Computed values

| compound | symmetry | system | theory | remark | result | expt. |
|---|---|---|---|---|---|---|
| cubic perovskite BaFeO₃ | - | FM | DFT-PBE | - | E_form -1.9 eV per atom | - |
| HfSnO₄ | P-4m2 | - | DFT-PBEsol | - | frequency of the lowest Γ-point optical mode (negative values denote imaginary frequencies) 37.39 cm⁻¹; relative permittivity εr (electronic contribution, averaged over directions) 5.250; mean long-wavelength refractive index 2.291; optical anisotropy Δn (ne − no) -0.064 | - |
| GaS | - | sheet | DFT-r2SCAN | - | VBM depth below vacuum 6.5 eV | - |
| rock-salt ZrC | - | - | DFT-PBEsol | without LO-TO splitting | highest optical phonon frequency at Γ 444 cm⁻¹ | zone-centre TO phonon 13 THz (zone-centre optical mode, TO and LO not distinguished) |
| ZrTa₅C₆ | P-3m1 | (0001) in-plane biaxial strain of -2% | DFT-r2SCAN | - | volume 11 Å3/atom | - |
| Sn₂SeTe | - | two-dimensional crystal | rev-vdW-DF2 | - | electron affinity χ 3.8 eV | - |
| InGaP₂ | P3m1 | - | DFT-PBEsol | - | elastic stiffness coefficient c33 159.1 GPa; elastic stiffness coefficient c44 32.52 GPa; VRH Poisson's ratio 0.271; Vickers hardness HV from an empirical formula 5.945 GPa; longitudinal acoustic velocity (polycrystalline average) 5.274 km s⁻¹; vt (polycrystal) 2.954 km s⁻¹ | - |
| GeSi₂N₄ | Cc | (010) in-plane biaxial strain of +0.5% | PET-OMAD-S (machine-learned potential) | - | E(ε) − E(0) 0.727 meV atom⁻¹; average in-plane normal stress (+ tensile, − compressive) 2.339 GPa | - |
| In₈Te₂Se₃S₃ | P3m1 | - | PBE+D3(BJ) | doubtful: the gap is so narrow that the bands may be crossed or inverted | computed E_gap 0.1 eV | - |
| Zr₂NbN₃ | P-3m1 | keeping the Ti₂NbN₃ lattice | DFT-PBE | - | average distance from each atom to its closest neighbor 2.146 angstrom; average nearest-neighbor distance at the 6-coordinate Zr site 2.169 angstrom | - |
| HfSSe | P3m1 | +6.75% [1-100]/[0001] shear strain | PBE+D3(BJ) | without LO-TO splitting | highest optical phonon frequency at Γ 306 cm⁻¹ | - |
| GeSi3 | P-4m2 | +2.4% biaxial strain in the (100) plane | DFT-PBE | without LO-TO splitting | highest optical phonon frequency at Γ 466 cm⁻¹ | Si0.75Ge0.25 (diamond-type random alloy, Fd-3m): highest zone-centre phonon 502 cm⁻¹ (film, 300 K, Raman scattering) |